Simulation summary

crystal, space group, functional, remark, result, experiment
Rh2Ge, "P-62m, no. 189", rSCAN, -, mean density of states in a window of roughly ±0.2 eV centred on E_F 0.817 states/eV per atom, -
α-PbO2-type SnO2, Pbcn, MACE-MPA-0+D3(BJ) (machine-learned potential), -, average volume per atom 12.1 Å^3/atom, SnO2 (P42/mnm): volume = 11.91 Å³/atom (diffraction)
trigonal silver fulminate (AgNCO), "R-3, no. 148", DFT (PBEsol), without LO-TO splitting, highest-frequency Γ mode without LO–TO splitting 2147 cm-1, -
MgAg2ZrSe4, "I-42m, no. 121", DFT (PBEsol), -, bulk modulus K 53 GPa, -
WInO4, Cmmm, MS-PBEl, -, mean density of states in a window of roughly ±0.2 eV centred on E_F 0.199 states/eV per atom, -
Li2AgAuHfS4, "I222, no. 23", r2SCAN meta-GGA, -, average volume per atom 22.0 Å^3/atom, -
CaLaCuGa, "F-43m, no. 216", HSEsol, -, bulk modulus K 52 GPa, -
Tl2HfBr6, C2/m, PET-MAD-S 1.6 (machine-learned potential), -, average volume per atom 33.1 Å^3/atom, -